Simulation summary

Within LDA, cubic LiTiPtTl (F$\bar{4}$3m, no. 216) is found to have a calculated smallest direct gap of 1.369 eV.
rhombohedral NaVCl$_6$ (R$\bar{3}$, no. 148) was studied in DD-PBE0, where its calculated smallest direct gap equals 2.599 eV.
Within HSE, tetragonal CsKPdH$_2$ (I4mm, no. 107) is found to have a calculated smallest direct gap of 2.039 eV.
Within GGA-PBEsol, monoclinic GaAl$_3$N$_2$P$_2$ (Pm, no. 6) (+4.5% strain applied along the [001] axis) is found to have a calculated smallest direct gap of 0.448 eV.
trigonal KSrRhF$_6$ (P312, no. 149) (+1% (11$\bar{2}$0) biaxial strain) was studied in HSE, where its calculated smallest direct gap equals 4.530 eV.
Experiment gives BeSe (zincblende, F-43m) at ambient pressure a smallest direct gap of 5.5 eV (direct gap at zone centre). Within DSH, B3 BeSe (external pressure of 20 GPa) is found to have a calculated smallest direct gap of 6.513 eV.
Within HSE, orthorhombic SrO$_2$ (Cmcm, no. 63) (uniaxially strained by +2.25% along [001], zero transverse strain) is found to have a calculated smallest direct gap of 4.781 eV.
CdZnSeTe (P3m1) (-3% biaxial strain in the (0001) plane) was studied in B3LYP, where its calculated smallest direct gap equals 1.139 eV, its energy relative to the unstrained cell equals 15.07 meV/atom and its mean in-plane stress, positive in tension equals -2.703 GPa.
Within HSE, rhombohedral HgAl$_4$As$_4$Se (R3m, no. 160) is found to have a calculated smallest direct gap of 1.908 eV.
Within DD-RSH-CAM, Sc2AlN3 (Immm) (+3.6% uniaxial strain along [010], other dimensions held) is found to have a calculated smallest direct gap of 3.209 eV.
Within HSE, α-GeTe (external pressure of 1 GPa) is found to have a calculated smallest direct gap of 0.932 eV.
Within PBEsol+D3(BJ), orthorhombic GaAl$_2$NP$_2$ (Imm2, no. 44) (external pressure of 3 GPa) is found to have a calculated smallest direct gap of 0.421 eV.
tetragonal BeZnGe$_2$As$_4$ (I$\bar{4}$, no. 82) (applied [100]–[001] shear of +2.25%) was studied in DD-RSH-CAM, where its calculated smallest direct gap equals 1.472 eV.
Within optB88-vdW, CaC$_2$-II (C2/c, no. 15) is found to have a calculated smallest direct gap of 2.529 eV.
Within revPBE0, trigonal Ba$_3$Au$_2$Hg$_2$As$_4$ (P$\bar{3}$m1, no. 164) is found to have a calculated smallest direct gap of 0.855 eV.
CsRbBi2S4 (C2) (+2.4% shear strain between [100] and [010]) was studied in GGA-PBEsol, where its calculated smallest direct gap equals 1.869 eV.
Within HSE, rhombohedral Mg$_3$InGaO$_6$ (R3m, no. 160) is found to have a calculated smallest direct gap of 3.890 eV.
orthorhombic Mg$_4$BeSe$_2$Te$_3$ (Imm2, no. 44) was studied in r²SCAN, where its calculated smallest direct gap equals 2.564 eV.
stannite-type CuMn$_2$InSe$_4$ (I$\bar{4}$2m, no. 121) was studied in HSE, where its calculated smallest direct gap equals 1.903 eV and its largest spin moment on one atom equals 4.511 μB.
In the lab, unstrained BaAl2O4 (P63) shows a band gap of 5.8 eV (approximate). high-temperature hexagonal BaAl$_2$O$_4$ (-1.5% strain applied along the [0001] axis) was studied in HSE, where its calculated smallest direct gap equals 5.742 eV, its energy relative to the unstrained cell equals 2.162 meV/atom and its uniaxial stress, positive in tension equals -3.063 GPa.
Within rSCAN, hexagonal yttrium copper tin selenide Y3CuSnSe7 (P63, No. 173) is found to have a calculated smallest direct gap of 1.403 eV.
Within ωB97X, K4IBrCl2F4 (Amm2) (-3% biaxial strain in the (001) plane) is found to have a calculated smallest direct gap of 8.338 eV.
Experimentally, Al0.5In0.5P (alloy, F-43m) has a smallest direct gap of 2.61 eV (film, 6e+17 carriers per cm³, p-type cladding layer in laser structure, photoreflectance). Within HSE, orthorhombic InAlP$_2$ (Pmn2$_1$, no. 31) is found to have a calculated smallest direct gap of 2.290 eV.
K3In2I5 (C2/m) was studied in HSEsol, where its calculated smallest direct gap equals 3.089 eV.
As measured, KTaO3 (Pm-3m) has a smallest direct gap of 4.35 eV (single crystal, spectroscopic ellipsometry). orthorhombic KTaO$_3$ (Cmmm, no. 65) was studied in HSE, where its calculated smallest direct gap equals 4.226 eV.
Within DD-RSH-CAM, CsCu2BiCl6 (R-3) (at 0.5 GPa) is found to have a calculated smallest direct gap of 5.732 eV.
Within HSE, trigonal SrBi$_2$O$_6$ (P$\bar{3}$1m, no. 162) is found to have a calculated smallest direct gap of 2.850 eV.
monoclinic Be$_2$Cd$_2$Se$_3$Te (Pm, no. 6) was studied in evGW@r²SCAN, where its calculated smallest direct gap equals 2.001 eV.
Experiment gives unstrained InGaS3 (P61) a band gap of 2.73 eV (imaging spectroscopic ellipsometry). Within MS-B86bl, orthorhombic InGaS$_3$ (Cmc2$_1$, no. 36) (-0.75% (010) biaxial strain) is found to have a calculated smallest direct gap of 2.479 eV.
Within HSE, orthorhombic BaAlGaSe$_4$ (Ama2, no. 40) is found to have a calculated smallest direct gap of 3.478 eV.
hexagonal LiBaAs (P$\bar{6}$m2, no. 187) was studied in PBE0@PBE, where its calculated smallest direct gap equals 1.869 eV.
cubic Li$_2$O (Fm$\bar{3}$m, no. 225) (+0.8% strain applied along the [110] axis) was studied in r²SCAN, where its calculated smallest direct gap equals 6.300 eV.